DFT results

Experimentally, NaInO2 (R-3m) has a = 3.235 Å (rhombohedral delafossite, hexagonal setting).
Task: estimate the HSE06+D3 result for sodium indate (space group R3̄m).
Answer: cell parameter a 3.206 angstrom and c-axis lattice parameter 16.050 angstrom

Task: estimate the LAK result for V₂CAs (space group P6₃/mmc).
Answer: formation enthalpy -0.47 eV per atom